Calculated properties

We ran r2SCAN on Al<sub>4</sub>NiRh<sub>2</sub> [R-3m, rhombohedral] ((0001) biaxial strain, ε = -3%) and found that its computed energy gap is 0.0 eV.
We ran MS-B86bl on B<sub>2</sub>Al<sub>2</sub>NP<sub>3</sub> [P3m1, trigonal] and found that its electronic density of states near the Fermi level (within about 0.2 eV) is 0.049 states/eV per atom.
We ran PBEsol on RhCu4Al5 [C2/m] (+3% biaxial strain in the (010) plane) and found that its cell volume per atom is 14 Å³ per atom.
When BaMg2Au2 [I4/mmm] is calculated with r2SCAN, the electronic density of states near the Fermi level (within about 0.2 eV) is 0.440 states/eV per atom.
When NaSrHfNbO6 [P4/nmm] is calculated with r2SCAN, the formation energy from the elements is -3.2 eV per atom.
When ZrSeTe [P3m1] is calculated with LDA, the computed energy gap is 0.0 eV.
We ran HSE06 on K5AgO2Po [P4/mmm] and found that its computed energy gap is 2.4 eV.
When CdZnCe [P-62m, hexagonal] is calculated with PBEsol+SOC (remark: doubtful), the magnetization M is 0.2 Bohr magnetons per atom.
We ran vdW-DF3-opt1 on CuIrSc<sub>2</sub> [Fm-3m, cubic] and found that its compression modulus is 138 GPa.
When Mn5Pd [P-3m1] is calculated with PBEsol (remark: doubtful), the cell volume per atom is 11 Å³ per atom.
We ran r²SCAN+rVV10 on NiCuPt [P3m1, trigonal] (remark: doubtful) and found that its magnetization M is 0.3 Bohr magnetons per atom.
We ran PBEsol+DMFT on Pt<sub>3</sub>Co<sub>4</sub>Fe<sub>3</sub> [P3m1, trigonal] and found that its largest long-lived d-shell local moment in the paramagnetic state is 2.298 μ_B and its highest instantaneous on-site magnetic moment of the d electrons is 2.659 μ_B.
We ran PBEsol on Sn<sub>2</sub>Pt<sub>4</sub>MgSr [R-3m, rhombohedral] ([0001] axis strained uniaxially by +1.5%) and found that its electronic density of states near the Fermi level (within about 0.2 eV) is 0.351 states/eV per atom.
When BiPd<sub>4</sub>InSb<sub>2</sub> [P1, triclinic] is calculated with LDA, the electronic density of states near the Fermi level (within about 0.4 eV) is 0.448 states/eV per atom.
We ran HSE06 on NiCo<sub>3</sub>Fe [Pmm2, orthorhombic] (remark: not the ground state; doubtful: it includes the strain energy of another functional's geometry) and found that its formation energy from the elements is 0.1 eV per atom.
We ran rev-vdW-DF2 on beta-TeO<sub>2</sub> [Pbca, orthorhombic] ([001] axis strained uniaxially by -0.8%) and found that its computed smallest valence-to-conduction band gap at the same k-point is 2.043 eV. When unstrained TeO2 (Pbca) is measured, the optical gap is 3.7 eV (optical absorption).
We ran PET-OMat-S (machine-learned potential) on Al<sub>3</sub>Cu<sub>4</sub>PtNi<sub>2</sub> [P3m1, trigonal] (under an applied pressure of 16 GPa) and found that its cell volume per atom is 13 Å³ per atom.
When ZnIr<sub>4</sub>Ca<sub>2</sub>Si<sub>3</sub> [P-4m2, tetragonal] (in the Ca<sub>2</sub>Ir<sub>4</sub>ZnGe<sub>3</sub> lattice) is calculated with optB88-vdW, the electronic density of states near the Fermi level (within about 0.2 eV) is 0.344 states/eV per atom.
We ran SevenNet-l3i5 (machine-learned potential) on InSb [P63/mmc] (on the lattice of InAs) and found that its compression modulus is 117 GPa. Measurements on unstrained InSb (phase not stated) find a bulk modulus of 46.9 GPa (298 K, cubic, from single-crystal elastic constants).
When Mg<sub>4</sub>SSe<sub>3</sub> [Amm2, orthorhombic] is calculated with LDA, the computed smallest valence-to-conduction band gap at the same k-point is 2.421 eV.
When MnN<sub>2</sub>Se<sub>2</sub> [C2/m, monoclinic] (two-up, one-down spin sequence) is calculated with rMS-RPBEl (remark: doubtful), the E − E(FM start) is -20.50 meV per Mn atom.
We ran HSE06 on CuBr<sub>2</sub> [I-42d, tetragonal] and found that its computed energy gap is 0.0 eV.
When IrCu4Ag [P3m1] is calculated with LDA (remark: doubtful: the average over energy may be far from the value at the Fermi level itself, and can even change the other way), the electronic density of states near the Fermi level (within about 0.2 eV) is 0.495 states/eV per atom.
We ran PBEsol on Y2Co2In [Immm] and found that its formation energy from the elements is -0.3 eV per atom.